| Formula | Symmetry | System | Theory | Remark | Result | measured |
|---|---|---|---|---|---|---|
| CaPtSi | I41md | (101) surface | r²SCAN | - | surface energy 1.2 J/m2 | - |
| Mg₂Ir₂Al | I4/mmm, #139 | - | r²SCAN | - | volume 15 Å³/atom | - |
| HO–Si(O)(O)–O–Si–CH₃ dimer on a surface strained by +0.5% | - | - | GGA-PBE | - | strain and crowding energy 0.34 eV per dimer | - |
| Sr2YTaO6 | P21/c | - | GW (G₀W₀@r²SCAN) | - | calculated band gap 6.2 eV | band gap = 4.7 eV (powder, diffuse reflectance) |
| ceria (CeO₂) | - | - | r²SCAN | - | formation energy -3.7 eV/atom | formation enthalpy = -3.761 eV/atom (fluorite, 298 K) |
| Sr₂CuO₂Br(101̄4) surface | R3̄m, #166 | - | r²SCAN+rVV10 | - | ionization energy 3.9 eV | - |
| TbSc2Ni3Sb3 | I-4m2 | - | GGA-PBEsol | - | formation energy -0.9 eV/atom | - |
| Rb₂Ti₂As₂H | I4/mmm, #139 | - | r²SCAN+rVV10 | - | formation energy -0.7 eV/atom | - |
| InGaO2Cl2 | P2/c | - | r²SCAN+rVV10 | - | volume 18 Å³/atom | - |
| MgMnAu₅Zn₃ | P6₃mc, #186 | - | r²SCAN | the magnetic order is undecided | net magnetic moment 0.4 μB/atom | - |
| SmOs₂B₂ | Fddd, #70 | - | r²SCAN | - | formation energy -0.5 eV/atom | - |
| WC-type ZrS | - | - | r²SCAN | - | net magnetic moment 0.0 μB/atom | - |
| MgMoO₄·H₂O | Fddd, #70 | - | r²SCAN | - | electronic permittivity by r2SCAN 2.25 | - |
| ZnAl₂S₄ | Fd3̄m, #227 | - | DD-RSH-CAM with spin-orbit coupling | - | calculated band gap 3.8 eV | band gap = 3.5 eV (single crystal, 300 K, optical absorption edge) |
| Sr₂RhTaO₆ | P2₁/c, #14 | - | r²SCAN+rVV10 | - | net magnetic moment 0.0 μB/atom | - |
| NaYTe₂ | R3̄m, #166 | - | r²SCAN+rVV10 | - | volume 31 Å³/atom | - |
| Ce₂BiN₂(001) surface | I4/mmm, #139 | - | r²SCAN | - | work function 5.0 eV | - |
| AuIn(111) surface | Cmcm, #63 | - | r²SCAN+rVV10 | - | work function 4.3 eV | - |
| ThCuAsP(102) surface | P4/nmm, #129 | - | r²SCAN | on (102), with the saddle 0.46 eV below the gas | barrier to splitting gaseous NH3 in r2SCAN 0.00 eV | - |
| ThAsS | P4/nmm | - | r²SCAN+rVV10 | - | net magnetic moment 0.0 μB/atom | - |
| GaAlP₂ | P4̄m2, #115 | - | optB86b-vdW | - | formation energy -0.5 eV/atom | - |
| WS2, doped with 10^20.55 cm⁻³ Nb, grown at 1100 °C with anion share 0.7 and 10^−3.5 bar of hydrogen, annealed at 425 °C | - | - | VASP (PBEsol with hybrid band edges) | hydrogen from H2 or its compound with the anion, whichever gives it the lower chemical potential | log10 of the holes per cm³ 20.55; acceptor level 0.186 eV; supersaturation 0.0761 eV | - |
| ThNCl | R-3m | (0001) surface | r²SCAN+rVV10 | - | ionization energy 6.1 eV | - |
| HfO2: monoclinic HfO2 with 2 C and 1 N added, and 1 O removed, in charge state +1, structure ed9dbd | - | - | Our DFT code (PBEsol) | - | energy from the start -1.58 eV | - |
| Ca₆AlSbO₂(211) surface | Fm3̄m, #225 | - | r²SCAN | - | work function 2.5 eV | - |
| L12 YAl₃ | - | He interstitial (Heᵢ) | r²SCAN | - | binding energy of one added He atom -2.24 eV; volume that one added He atom takes up 13.4 Å³; change of the cell's net moment with one He atom added 0.00 μB | - |
| Ti(SO₄)₂ | P3̄, #147 | - | r²SCAN+D4 | - | volume 12 Å³/atom | - |
| PtS₆Cl₂ | P2₁/c, #14 | - | vdW-DF3-opt2 | - | formation energy -0.2 eV/atom | - |
| tetragonal GeS₂(110) surface | I4̄2d, #122 | - | r²SCAN+rVV10 | - | semilocal ionisation energy 6.59 eV; semilocal electron affinity 3.77 eV | - |
| Mn5Si3-type Zr5Si3 | P63/mcm | - | r²SCAN | - | density 5.82 g/cm³; energy above competing phases 22 meV/atom; cohesive energy 6.17 eV/atom; states at Fermi level 0.37 per eV per atom | density = 6.04 g/cm³ (X-ray) |
| Nb₃Rh(100) surface | Pm3̄n, #223 | - | GGA-PBE | - | surface energy 2.5 J/m2 | - |
| MgAg₂Cd | Fm3̄m, #225 | - | GGA-PBE | - | formation energy -0.2 eV/atom | - |